First-principles data

compound, symmetry, system, experimental value, functional, remark, result
Ba2ZnO3, Immm, +1% uniaxial deformation along [100], -, PBEsol+D3(BJ), -, theoretical band gap 0.87 eV
Co2Cu7, P-31m, -, -, r2SCAN, doubtful: it includes the strain energy of another functional's geometry, formation energy 0.09 eV per atom
Li2Co2TeO6, C2/m, -, -, PBE+U, -, magnetic moment 0.55 μB per atom
SbNO, I212121, "-4.5% [001] uniaxial strain, lateral dimensions fixed", -, r2SCAN, -, electron effective mass 0.42 electron masses
KInPo, P21/m, -, -, vdW-DF, doubtful: it includes the strain energy of another functional's geometry, formation energy -0.65 eV per atom
Ba2Ca2PBiS, I4mm, -, -, r2SCAN, -, volume 33.8 Å³ per atom
Ag2CdGeTe3S, Cm, "Cm ordered phase, 67% dissimilar pairs", -, r2SCAN, -, energy relative to the P1 order with 67% unlike pairs 6.170 meV/atom
C7H8N4S, P21, at a pressure of 1 GPa, "C7H8N4S (P21) at ambient pressure: volume 10.49 Å³/atom (296 K, diffraction)", HSE06+D3, -, volume 9.5 Å³ per atom
Ca2H3Br, P-3m1, -0.8% uniaxial deformation along [0001], -, TASK, -, theoretical smallest direct gap 3.383 eV
Co7Sn3, C2/m, -, -, MACE-MPA-0 (machine-learned potential), -, shear modulus (Hill average) 44.25 GPa; Young's modulus (Hill average) 121.7 GPa; Poisson's ratio (Hill average) 0.375; longitudinal speed of sound in a polycrystal 4.818 km/s; transverse speed of sound in a polycrystal 2.156 km/s; elastic Debye temperature 304.8 K
rock-salt zinc oxide, -, -1.5% uniaxial deformation along [111], "unstrained ZnO (wurtzite, P63mc): band gap 3.2 eV", PBEsol+D3(BJ), -, theoretical band gap 0.98 eV
VFe8, I4/mmm, under biaxial strain of +0.75% in the (001) plane, -, r2SCAN, doubtful, density of states within about 0.2 eV of the Fermi level 0.489 states/eV per atom; spin polarisation near the Fermi level -27.44 %; largest spin moment on one atom 2.489 μB
CsSrH3, Pm-3m, +1% uniaxial deformation along [001], -, PBEsol, -, "energy relative to the unstrained cell 0.258 meV/atom; uniaxial stress, positive in tension 0.448 GPa"
InWN3, Pmc21, under biaxial strain of +2% in the (001) plane, -, r²SCANh, -, theoretical band gap 1.87 eV
Co2Sn3Pb, Fmm2, at the lattice parameters of Rh2Sn3Pb, -, PBEsol, -, bulk modulus 70 GPa
Cd2SeTe, P3m1, -, -, r2SCAN, -, shear modulus (Hill average) 14.10 GPa; Young's modulus (Hill average) 38.28 GPa; elastic constant C11 64.51 GPa; elastic constant C12 37.27 GPa; elastic constant C13 31.12 GPa
MgHfYAg, P4mm, -, -, PBEsol, -, volume 22.3 Å³ per atom
chalcopyrite AgAlS2, I-42d, +4.5% shear strain between [110] and [001], -, HSE06, -, mean distance to the nearest neighbour 2.331 Å; shortest distance from Ag to its first shell of neighbours 2.561 Å; longest distance from Ag to its first shell of neighbours 2.596 Å
Hg3CdS2Se2, Cmm2, -, -, HLE17, -, theoretical smallest direct gap 0.411 eV
iridium(III) iodide (IrI3), R-3, -, "IrI3 (C2/m): band gap 1.49 eV (powder, 295 K, diffuse reflectance)", HSE06, -, theoretical band gap 2.31 eV
LaRuZn4, F-43m, -, -, PBEsol, -, density of states within about 0.2 eV of the Fermi level 0.625 states/eV per atom
Lu4Sn3PbO14, R-3m, -, -, HSE06+BSE, -, refractive index at 589 nm with excitons 2.105
Ta2Co, I4/mcm, -3% uniaxial deformation along [110], unstrained Ta2Co (I4/mcm): volume 15.49 Å³/atom (diffraction), PBEsol, -, volume 14.9 Å³ per atom
Zn3STe2, P3m1, "+1% [1-100] uniaxial strain, lateral dimensions fixed", -, HSEsol, -, theoretical band gap 1.07 eV